1. K2TeO3 (space group P-3): r2SCAN mean atomic volume 20 Å³/atom [lab value: volume = 20.11 Å³/atom (diffraction)]
2. Bi$_{17}$Sc$_{6}$SbO$_{36}$ (space group P1, No. 1): r2SCANh mean atomic volume 16 Å³/atom